How well do first-principles methods describe NaBaP (P-62m)?

Lattice constant a
- calculated, GGA-PBEsol: 7.853 Å
- experiment: 7.94 Å (diffraction)

Lattice constant c
- calculated, GGA-PBEsol: 4.63 Å
- experiment: 4.676 Å (diffraction)

Volume
- calculated, PET-OMAD-S (machine-learned potential): 27.68 Å³/atom
- calculated, HSE06: 28.34 Å³/atom
- calculated, r2SCAN+SOC: 28.47 Å³/atom
- calculated, PW91: 29 Å³/atom
- calculated, r2SCAN+rVV10: 28.05 Å³/atom
- calculated, LAK: 28.77 Å³/atom
- calculated, r2SCANh: 28.48 Å³/atom
- calculated, SevenNet-l3i5 (machine-learned potential): 29.07 Å³/atom
- calculated, r²SCAN: 28.48 Å³/atom
- calculated, MACE-MPA-0+D3(BJ) (machine-learned potential): 27.38 Å³/atom
- calculated, GGA-PBEsol: 27.48 Å³/atom
- calculated, MACE-MPA-0 (machine-learned potential): 28.65 Å³/atom
- calculated, LDA: 26.73 Å³/atom
- calculated, GGA-PBE: 28.66 Å³/atom
- experiment: 28.37 Å³/atom (diffraction)